With LDA, we obtain for ZrTiN2 (No. 187) a volume of 10.3 Å³/atom.
With PBEsol, we obtain for Na5NiSO2 (P4/mmm) (-1% biaxial strain in the (100) plane) a density of states within about 0.2 eV of the Fermi level of 0.611 states/eV per atom, a spin polarisation near the Fermi level of -100 %, a largest spin moment on one atom of 0.773 μB, an energy relative to the unstrained cell of 1.370 meV/atom and a mean in-plane stress, positive in tension of -1.125 GPa.
With PBEsol+D3(BJ), we obtain for rutile magnesium difluoride (10 GPa) a volume of 10.0 Å³/atom. In the lab, MgF2 (P42/mnm) at ambient pressure shows a volume of 10.73 Å³/atom (diffraction).
Calculations on Sc2CdSnO6 (No. 187) with MACE-MPA-0+D3(BJ) (machine-learned potential) yield a shear modulus (Hill average) of 28.08 GPa, a Young's modulus (Hill average) of 78.89 GPa, an elastic constant C11 of 216.3 GPa, an elastic constant C12 of 190.6 GPa, an elastic constant C13 of 91.04 GPa and an elastic constant C33 of 147.3 GPa.
Calculations on W3MoSi8 (No. 12) with PBEsol yield a density of states within about 0.4 eV of the Fermi level of 0.125 states/eV per atom.
Calculations on TiMoB4 (No. 47) with MACE-MPA-0 (machine-learned potential) yield a bulk modulus of 292 GPa.
Calculations on a 2D slab of SnPtS4 with HSEsol yield an electron affinity of 4.62 eV.
Calculations on Ce4AuPdCu2 (Pmmm) with PBE yield a computed band gap of 0.00 eV.
Calculations on yttrium orthotantalate (No. 115) with PBEsol yield a formation energy of -3.17 eV/atom. Measurements on YTaO4 (M' monoclinic, P2/c) find a formation enthalpy of -2067 kJ/mol, or -3.571 eV/atom (powder, 298 K, oxide melt solution calorimetry with literature oxide enthalpies).
With EAM (force field), we obtain for PtAgCu2 (P2/m) a lowest optical phonon at the zone centre (negative if imaginary) of 64.72 cm⁻¹.
With PBEsol, we obtain for L10 PdZn (-1.6% [001] uniaxial strain) a lowest optical phonon at the zone centre (negative if imaginary) of 184.2 cm⁻¹.
With PET-OMat-S (machine-learned potential), we obtain for Y2CuGa8 (P4/mmm) a lowest optical phonon at the zone centre (negative if imaginary) of 57.13 cm⁻¹.
Calculations on Al5P2As3 (No. 160) (lattice fixed to that of Ga5P2As3) with PBEsol yield a computed smallest direct gap of 2.097 eV.
Calculations on a 2D slab of BiSbSeTe2 (+1.5% in-plane uniaxial strain perpendicular to the shortest lattice vector) with PET-OMat-S (machine-learned potential) yield an energy relative to the unstrained cell of 1.086 meV/atom and a uniaxial stress, positive in tension of 0.726 N/m.
With HSE06@PBE, we obtain for Cs2ClBr (No. 123) (lattice fixed to that of Tl2ClBr) a computed smallest direct gap of 5.830 eV.
With PET-OMat-S (machine-learned potential), we obtain for Ru2CoPtSi8 (No. 160) a lowest optical phonon at the zone centre (negative if imaginary) of 54.26 cm⁻¹.
Calculations on CaAl2HfO6 (No. 155) with HSE06@PBE yield a computed band gap of 5.79 eV.
With PBE, we obtain for a 2D slab of PtSSe (remark: doubtful) an electron affinity of 4.15 eV.
With MACE-MPA-0 (machine-learned potential), we obtain for barium silicide (No. 191) (+1% [1-100] uniaxial strain) a volume of 25.7 Å³/atom. In the lab, unstrained BaSi2 (P6/mmm) shows a volume of 26.87 Å³/atom (diffraction).
Calculations on CuSe (F-43m) with r2SCAN yield a volume of 20.2 Å³/atom. In the lab, CuSe (P63/mmc) shows a volume of 19.31 Å³/atom (diffraction).
With PBEsol, we obtain for CoAg (P2/m) a volume of 13.7 Å³/atom.
Calculations on Sb2Se2Te (No. 166) (+3% biaxial strain parallel to (0001)) with PET-OMAD-S+D3(BJ) (machine-learned potential) yield a volume of 26.7 Å³/atom. Measurements on unstrained Sb2Se2Te (R3m) find a volume of 28.79 Å³/atom (diffraction).
Calculations on AlP (P63/mmc) with GFN1-xTB (tight binding) (remark: doubtful: it relaxed to a cell whose proportions differ from the given one's by over 8%) yield a lowest optical phonon at the zone centre (negative if imaginary) of -107.9 cm⁻¹.
With PBE, we obtain for Sc2GaYN4 (No. 44) a computed smallest direct gap of 0.340 eV.